Ta-Ni-Al compound TaNiAl₂ [I-4m2, tetragonal]; vdW-DF2 (remark: doubtful: it includes the strain energy of another functional's geometry); formation enthalpy -0.21 eV per atom
sulvanite-type copper tantalum sulfide; PBEsol; lattice parameter a 5.424 Å; crystallographic density Dx 5.200 g cm⁻³; ⟨dNN⟩ 2.316 Å; avg. distance from S to its 4 NNs 2.327 Å; vs lab value: a = 5.519 Å (powder, X-ray diffraction)